DFT results

In experiments on unstrained Ag2O4SiZn (Pc), the volume is 12.98 Å³/atom (diffraction).
Q: What does PET-MAD-S 1.6 (machine-learned potential) give for Ag2O4SiZn (No. 7) (under uniaxial strain of -0.5% in the [001] direction)?
A: The mean atomic volume is 13 Å³ per atom.

Q: What does r²SCAN+SOC give for Al7P5Sb2 (No. 160) (remark: doubtful: the gap is so narrow that the bands may be inverted)?
A: The hole effective mass m_h* harmonically averaged over directions is 0.265 mₑ.

Task: estimate the SevenNet-l3i5 (machine-learned potential) result for FeB-type TiSi (Pnma) (+1% biaxial strain in the (001) plane).
Answer: ΔE vs. the undeformed cell 2.657 meV/atom and mean in-plane stress (negative in compression) 2.815 GPa

Q: What does WC give for Cu2NaSe2Tl (No. 164) (remark: doubtful: the gap is so narrow that the bands may be inverted)?
A: The electron effective mass m* is 0.05 mₑ.

Q: What does optB88-vdW give for Cs2SrSn2Se4 (C2/m)?
A: The calculated band-gap energy is 0.9 eV.

Task: estimate the r²SCAN+D3(BJ) result for Mo2S8TaW (No. 156).
Answer: lowest zone-centre optic mode frequency (negative when imaginary) 18.14 1/cm

Task: estimate the HSE12s result for SrCa4S5 (C2/m).
Answer: calculated direct gap E_g,dir 4.043 eV

Q: What does r2SCAN give for HfTaNbAu (F-43m)?
A: The electron-phonon coupling constant λ is 0.507 and the conduction-electron mean free path at 300 K is 3.427 nm.

Q: What does vdW-DF3-opt2 give for MgSSe4Zn4 (No. 119) (under uniaxial strain of -1% in the [001] direction)?
A: The calculated band-gap energy is 1.5 eV.

Task: estimate the PET-OMAD-S+D3(BJ) (machine-learned potential) result for Na2ZrCl6 (R-3).
Answer: mean atomic volume 24 Å³ per atom

In the lab, Co2TiAl (Fm-3m) shows an ordered moment of 0.35 μB (for Co).
Q: What does r2SCAN give for Co2TiAl (P4/mmm)?
A: The D(E) averaged from about 0.2 eV below to about 0.2 eV above E_F is 0.299 states/eV per atom, the average electron speed at the Fermi level is 4.594 10⁵ m/s, the spin polarization P close to the Fermi level is 94.86 % and the max. atomic spin moment m_s is 0.886 μ_B.

Task: estimate the r2SCAN result for GaTi (No. 62).
Answer: calculated density 6.235 g/cc, avg. NN distance r_NN 2.645 Å, unit-cell parameter a 5.241 Å, b lattice parameter 4.476 Å, cell parameter along the c axis 5.340 Å and d_min(Ga–any atom) 2.645 Å